First-principles data

1. rhombohedral Ba₂LaRuO₆ [#148], +1.5% biaxial strain in the (0001) plane: r²SCAN+SOC (remark: not the ground state) net spin moment 0.30 μB per atom
2. hexagonal Cd₂MnO₃ [#186]: LDA (remark: not the ground state) net spin moment 0.80 μB per atom
3. MnAl2 [P6/mmm]: LDA (remark: not the ground state) net spin moment 0.00 μB per atom
4. trigonal SrMoF₆ [#149], +1.6% biaxial strain in the (11-20) plane, other dimensions held: HLE17 net spin moment 0.25 μB per atom
5. tetragonal MnGa₂Se₄ [#82], -3.6% biaxial strain in the (001) plane, other dimensions held: LDA net spin moment 0.71 μB per atom
6. trigonal Cu₃CdZn₂O₆ [#156]: PBEsol (remark: doubtful) net spin moment 0.05 μB per atom
7. Ti3AuN [Pm-3m], +1% biaxial strain in the (001) plane: MS1 net spin moment 0.21 μB per atom
8. tetragonal Ti₃NbCu₂ [#123], on the lattice of Ti3NbPd2: HSEsol (remark: doubtful: the cell isn't fully relaxed) net spin moment 0.48 μB per atom
9. tetragonal Heusler Rh₂FeSb: HSE06 net spin moment 0.89 μB per atom [experiment: Rh2FeSb (phase not stated): saturation moment per atom 0.7 μB (77 K, in 7 kOe)]
10. orthorhombic SrPdFeGe₂ [#22]: vdW-DF2 net spin moment 0.40 μB per atom
11. Mn2CoAl [F-43m], +3% biaxial strain in the (110) plane, other dimensions held: r²SCAN (remark: doubtful: the run may have ended in a false, metastable or unconverged electronic or spin state) net spin moment 2.00 μB per atom [experiment: unstrained Mn2CoAl (F-43m): saturation moment per atom 0.515 μB (polycrystal, 5 K, SQUID VSM magnetisation)]
12. IrPt5Ni3 [P31m]: LDA (remark: doubtful: the smearing may have much effect on the result) net spin moment 0.26 μB per atom
13. cubic MnPd₂Ga [#225]: r²SCAN net spin moment 1.09 μB per atom
14. MgNiO2 [P4/mmm]: PBEsol net spin moment 0.02 μB per atom
15. cubic ScZrMn₄ [#216]: r²SCAN (remark: doubtful: the cells may be in different spin or electronic states, so their differences needn't come from the stated change) net spin moment 1.80 μB per atom
16. tetragonal LaPdMnGe₂ [#119], +2% biaxial strain in the (110) plane, other dimensions held: GAM net spin moment 0.85 μB per atom
17. triclinic LiSrCuClF₅ [#1]: TM net spin moment 0.22 μB per atom
18. rhombohedral AgCuF₆ [#148], +2.4% biaxial strain in the (11-20) plane: r²SCAN net spin moment 0.00 μB per atom
19. tetragonal Rh₂Co₄AlGa₅ [#139]: PBEsol net spin moment 0.07 μB per atom
20. tetragonal Sr₄Mn₄Sn₃Ge [#107]: PBEsol (remark: not the ground state) net spin moment 1.22 μB per atom
21. orthorhombic ordered GdP₀.₇₅Sb₀.₂₅ [#65]: rVV10+U net spin moment 3.50 μB per atom
22. TiSiCSn [R3m]: TM net spin moment 0.09 μB per atom
23. monoclinic HfVSi₂O₇ [#5]: r²SCAN net spin moment 0.27 μB per atom
24. Sr2Li2CoO2S2 [I4/mmm], +0.75% uniaxial strain along [001]: r²SCAN net spin moment 0.26 μB per atom
25. rhombohedral LaFe₂Si [#166]: PBEsol+SOC net spin moment 0.67 μB per atom
26. tetragonal MnPbSeTe [#99]: optB88-vdW (remark: not the ground state) net spin moment 1.25 μB per atom
27. anti-ThCr2Si2-type Er₂BiO₂ [#139]: PBEsol+SOC net spin moment 1.07 μB per atom
28. cubic MnPd₂Cu [#225]: r²SCAN net spin moment 1.16 μB per atom
29. tetragonal LiFeI₄ [#82]: r²SCAN net spin moment 0.00 μB per atom
30. monoclinic CuCl₃ [#12], -3.6% uniaxial strain along [001]: r²SCAN+D3(BJ) net spin moment 0.00 μB per atom
31. MnGa [Cmcm], +1.2% shear strain between [100] and [010]: LDA net spin moment 1.30 μB per atom
32. Ni8AgAu [P2/m]: PBEsol net spin moment 0.48 μB per atom